IrCoAl2 in Fm-3m; SevenNet-0 (machine-learned potential); atomic volume: 12.9 Å³/atom
BaSnHf2O6 in Pmm2, (001) biaxial strain, ε = -0.8%; GLLB-SC (remark: doubtful); harmonic mean of the directional hole effective masses: 2.386 m0
La2ZnTiO6 (lanthanum zinc titanate) in Fm-3m; vdW-DF-C09 (remark: doubtful); harmonic mean of the directional hole effective masses: 0.761 m0
willemite-II silicon nitride, (111) biaxial strain, ε = +2.4%; DFT-PBEsol; lattice constant a: 6.540 Å; mass density: 3.334 g/cc; average nearest-neighbor distance: 1.761 Å; shortest N nearest-neighbour distance: 1.758 Å; distance from nitrogen to the furthest atom in its first coordination sphere: 1.781 Å; strain perpendicular to the (111) plane: -0.988 %; vs experimental value: unstrained Si3N4 (P63/m): density = 3.2 g/cm³ (ceramic, hot-pressed, >95% Si3N4)
Ag (elemental silver) in Im-3m; rSCAN (remark: doubtful: it includes the strain energy of another functional's geometry); E − E_fcc: 25.90 meV atom⁻¹
AuCu in Pmmn; DFT-PBEsol (remark: doubtful); lattice constant a: 2.801 Å; lattice parameter c: 5.728 Å
Sr2ZrVS6 in P-3m1; SevenNet-0 (machine-learned potential) (remark: without LO-TO splitting); ω_max(Γ): 370 cm⁻¹
B4 magnesia, (10-10)-plane biaxial strain: +2%, cell clamped out of plane; DFT-PBE (remark: without LO-TO splitting); ω_max(Γ): 506 cm⁻¹; vs experimental value: unstrained MgO (rocksalt, Fm-3m): highest zone-centre phonon = 396 cm⁻¹ (single crystal, 300 K, infrared spectroscopic ellipsometry)
In3Ga2Al3P8 in Cm, +1.5% biaxial strain in the (001) plane; DFT-PBEsol; harmonic mean of the directional hole effective masses: 0.232 m0; E_strained − E_unstrained: 4.664 meV atom⁻¹; direction-averaged in-plane stress σip (positive for tension): 2.268 GPa
Ti2WMoTe8 in P-6m2, +1.6% [1-100] uniaxial strain, lateral dimensions fixed; rev-vdW-DF2; DOS near EF (about ±0.4 eV): 0.409 states/eV per atom; E_strained − E_unstrained: 1.825 meV atom⁻¹; applied uniaxial stress (σ > 0 for tension): 1.529 GPa
Ir3NiSi4 in R3; MACE-MPA-0 (machine-learned potential); K0: 250 GPa
Sn3S2Se4 in P3m1; r²SCAN+D3(BJ); lattice constant a: 3.771 Å; lattice parameter c: 18.39 Å; mass density: 5.399 g/cc; average nearest-neighbor distance: 2.656 Å; shortest Sn nearest-neighbour distance: 2.607 Å; distance from tin to the furthest atom in its first coordination sphere: 2.699 Å
wurtzite aluminum nitride, (0001) biaxial strain, ε = +0.75%; LAK; E_strained − E_unstrained: 1.760 meV atom⁻¹; direction-averaged in-plane stress σip (positive for tension): 3.651 GPa
zinc-blende ZnSe in F-43m; RPBE; computed band gap Eg: 1.51 eV; vs experimental value: band gap = 2.7 eV (p-type)
Sc4GaN5 in C2/m; HSE03; computed band gap Eg: 1.26 eV
La2ScFeO6 in Pm; PET-OMat-S (machine-learned potential); K0: 88 GPa
AgP2 (silver diphosphide) in P2_1/c; SevenNet-0 (machine-learned potential); lowest optical phonon frequency at Γ (imaginary shown as negative): 45.50 cm⁻¹
Fe4Co3Pd in Cmmm, on the lattice of Fe4Co3Ni; WC; total magnetic moment per atom: 2.08 μB/atom
Fe2IrNi in P4/mmm; DFT-PBEsol; DOS near EF (about ±0.2 eV): 1.091 states/eV per atom; near-EF spin polarization: -57.42 %; largest on-site spin moment: 3.096 Bohr magnetons
As, sheet; DFT-PBEsol; CBM depth below vacuum: 3.59 eV
ordered Hf0.25Zr0.75N in C2/m, -3% strain applied along the [100] axis; DFT-PBE; atomic volume: 11.9 Å³/atom
Zr3Se4Te2, nanosheet; RPBE+SOC (remark: doubtful); workfunction: 5.10 eV
ScIn2N3 in Cmc2_1, -0.5% strain applied along the [001] axis; DFT-PBEsol; E_strained − E_unstrained: 0.114 meV atom⁻¹; applied uniaxial stress (σ > 0 for tension): -0.491 GPa
ordered Hf0.25Ti0.75O2 in Immm; DFT-PBE; distance from oxygen to the furthest atom in its first coordination sphere: 2.080 Å
WO3 (tungstic oxide) in Pm-3m; PET-MAD-S 1.6 (machine-learned potential); K0: 221 GPa; vs experimental value: WO3 (P21/c): bulk modulus = 27 GPa
SiNb2N3 in P-3m1, (0001)-plane biaxial strain: -3.6%, cell clamped out of plane; DFT-PBE; DOS near EF (about ±0.4 eV): 0.290 states/eV per atom; E_strained − E_unstrained: 62.68 meV atom⁻¹; direction-averaged in-plane stress σip (positive for tension): -30.67 GPa
alpha-tin; AM05; atomic volume: 35.3 Å³/atom; vs experimental value: volume = 34.19 Å³/atom (diffraction)
MgTe (magnesium telluride) in Fm-3m, pressure: 3 GPa; DFT-PBE; enthalpy referenced to the hexagonal wurtzite (WZ) structure: -70.55 meV atom⁻¹
VPtSe2Te2 in P3m1, on the lattice of TaPtSe2Te2; DFT-PBE; total magnetic moment per atom: 0.21 μB/atom
InGa3Te2Se2 in P3m1; PBE+D4; computed band gap Eg: 0.34 eV
Ba2ZrTiO6 in Amm2, (001)-plane biaxial strain: +3%, cell clamped out of plane; DFT-PBE; computed band gap Eg: 2.82 eV; vs experimental value: unstrained Ba2ZrTiO6 (alloy, Pm-3m): band gap = 3.3 eV (diffuse reflectance)
AlIn2N3 in Cc; PET-OMat-S (machine-learned potential); atomic volume: 14.0 Å³/atom